{"compound": "Ga1 In4 P4 Sb1", "space_group": "Imm2, #44", "system": "3 GPa", "method": "evGW0@r2SCAN", "calculated Eg [eV]": 1.09}
{"compound": "As2 Ga3 Sb1", "space_group": "P3m1, #156", "method": "PET-OMat-S (machine-learned potential)", "cell volume per atom [Å3/atom]": 25.9}
{"compound": "Au6 Bi3 Sb1 Sn2", "space_group": "Amm2, #38", "method": "GGA-PBEsol", "longitudinal acoustic velocity (polycrystalline average) [km/s]": 2.939, "transverse wave speed cT in a polycrystalline solid [km/s]": 1.188, "Debye temperature ΘD from the average sound velocity [K]": 139.2}
{"compound": "Be2 S5 Se1 Zn4", "space_group": "P3m1, #156", "method": "MACE-MPA-0 (machine-learned potential)", "elastic tensor component C44 [GPa]": 29.73, "Poisson's ratio (Hill)": 0.293, "longitudinal acoustic velocity (polycrystalline average) [km/s]": 5.625, "transverse wave speed cT in a polycrystalline solid [km/s]": 3.044, "Debye temperature ΘD from the average sound velocity [K]": 379.9}
{"compound": "F6 Fe1 Sn1", "space_group": "R-3, #148", "method": "r2SCAN+rVV10", "magnetic moment per atom [Bohr magnetons per atom]": 0.50}
{"compound": "Ag2 Ba1 S4 Sn1", "space_group": "I222, #23", "system": "uniaxial strain ∥ [010]: -1.2%", "method": "HSE06", "calculated smallest valence-to-conduction band gap at the same k-point [eV]": 2.096, "strain energy [meV per atom]": 0.251, "uniaxial stress (+ tensile, − compressive) [GPa]": -0.274}
{"compound": "rock salt MgS", "method": "PBEsol on HSE06 bands + SOC", "orientation-averaged electron mobility at 300 K [cm²/(V s)]": 139.5}
{"compound": "Hf2IrSi2", "space_group": "Immm", "method": "GGA-PBEsol", "calculated Eg [eV]": 0.00}
{"compound": "Ag1 Al1 Ge1 O4", "space_group": "I-4, #82", "method": "r²SCAN", "effective mass of electrons [m_0]": 0.40}
{"compound": "As2 La3 S1", "space_group": "Immm, #71", "method": "GGA-PBEsol", "Debye temperature ΘD from the average sound velocity [K]": 295.2}
{"compound": "YScGa2N4", "space_group": "P4/mmm", "method": "PET-OMat-S (machine-learned potential)", "cell volume per atom [Å3/atom]": 11.9}
{"compound": "beta-cristobalite SiO2", "space_group": "I-42d", "system": "+2% uniaxial strain along [100]", "method": "PET-OMat-S+D3(BJ) (machine-learned potential)", "cell volume per atom [Å3/atom]": 15.0, "experimental value": "unstrained SiO2 (P3121): volume = 12.62 Å³/atom (diffraction)"}
{"compound": "Fe7 Pt2", "space_group": "P-31m, #162", "method": "TM", "enthalpy of formation [eV per atom]": 0.01}
{"compound": "P1 S1 Zr1", "space_group": "P4/nmm, #129", "method": "GGA-PBEsol", "ρλ product along [001] [10⁻¹⁶ Ω m²]": 49.83}
{"compound": "Ca1 Cu1 F6", "space_group": "R-3, #148", "system": "+1.6% equibiaxial strain in (0001), other strain components zero", "method": "r2SCAN+D3(BJ)-ATM", "remark": "doubtful: the average over energy may be far from the value at the Fermi level itself, and can even change the other way", "D(E) averaged from about 0.2 eV below to about 0.2 eV above EF [states/eV per atom]": 0.655}
{"compound": "MgAl2O4 spinel", "space_group": "Fd-3m", "system": "+1.2% uniaxial strain along [111]", "method": "GGA-PBEsol", "static dielectric constant ε0": 8.5, "experimental value": "unstrained MgAl2O4 (spinel, Fd-3m): static permittivity = 8.3 (single crystal, 298 K)"}
{"compound": "B3 C1 W6", "space_group": "Amm2, #38", "method": "r2SCAN+SOC", "calculated Eg [eV]": 0.00}
{"compound": "Cd1 Mg1 S4 Zn2", "space_group": "P-42m, #111", "method": "r2SCAN+D4", "effective mass of electrons [m_0]": 0.21}
{"compound": "Mg2 O3 Zn1", "space_group": "Cc, #9", "system": "(001) plane strained biaxially by +2.4%", "method": "r²SCAN", "d_max from Zn to its first coordination shell [Å]": 2.009, "out-of-plane strain normal to (001) [%]": -1.579}
{"compound": "Gd3 Rb1 S6 Tl2", "space_group": "C2/m, #12", "method": "LDA+U", "largest on-site spin moment [μB]": 6.877}
{"compound": "LaAgInGa2", "space_group": "C2", "method": "mBEEF", "D(E) averaged from about 0.4 eV below to about 0.4 eV above EF [states/eV per atom]": 0.316}
{"compound": "Hf1 Ni1 Ru1 Zn1", "space_group": "Pmmm, #47", "method": "optPBE-vdW", "minimum optical phonon frequency ω_min at the Γ point (imaginary modes negative) [cm-1]": 125.4}
{"compound": "Ni1 Rh4", "space_group": "I4/m, #87", "system": "2.5 GPa", "method": "MACE-MPA-0 (machine-learned potential)", "cell volume per atom [Å3/atom]": 13.5}
{"compound": "merenskyite (PdTe2)", "system": "uniaxial strain ∥ [0001]: -2.25%", "method": "AM05", "D(E) averaged from about 0.2 eV below to about 0.2 eV above EF [states/eV per atom]": 0.497, "average vF [10⁵ m/s]": 6.803, "strain energy [meV per atom]": 2.360, "uniaxial stress (+ tensile, − compressive) [GPa]": -1.182}
{"compound": "ZrSi", "space_group": "Fm-3m", "method": "r²SCAN", "remark": "without LO-TO splitting", "ω_max(Γ) [cm-1]": 350}
{"compound": "Al2 Si1", "space_group": "P-3m1, #164", "method": "BEEF-vdW", "D(E) averaged from about 0.2 eV below to about 0.2 eV above EF [states/eV per atom]": 0.347, "average vF [10⁵ m/s]": 10.26}
{"compound": "Ge1 Mg1 Na2 Te4", "space_group": "I-42m, #121", "method": "r²SCAN", "minimum optical phonon frequency ω_min at the Γ point (imaginary modes negative) [cm-1]": 52.48}
{"compound": "As1 Au1 Sb1", "space_group": "P3m1, #156", "method": "SevenNet-l3i5 (machine-learned potential)", "cell volume per atom [Å3/atom]": 23.0}
{"compound": "cubic diamond (C)", "method": "r²SCAN", "G_VRH [GPa]": 547.5, "Young's modulus E in the Hill approximation [GPa]": 1169, "elastic tensor component C11 [GPa]": 1109, "elastic tensor component C12 [GPa]": 121.8, "elastic tensor component C44 [GPa]": 586.8, "Poisson's ratio (Hill)": 0.068, "experimental value": "shear modulus = 535 GPa (diamond, isotropic average), Young's modulus = 1000 GPa (diamond), C11 = 1076.4 GPa (cubic, 298 K), C12 = 124 GPa (diamond, single crystal, 298 K, adiabatic), C44 = 550 GPa (diamond), Poisson's ratio = 0.069 (diamond, CVD diamond)"}
{"compound": "ScZnRhO4", "space_group": "Imma", "method": "r2SCAN+D3(BJ)", "hole effective mass (harmonic mean over directions) [m_0]": 1.870}
{"compound": "O1 Zn1", "space_group": "F-43m, #216", "method": "PBEsol+D3(BJ)", "calculated Eg [eV]": 0.61, "experimental value": "band gap = 3.27 eV (zinc blende)"}
{"compound": "Ge2 Hf1 O8 Ti1", "space_group": "I-4, #82", "method": "r²SCAN", "calculated Eg [eV]": 3.03}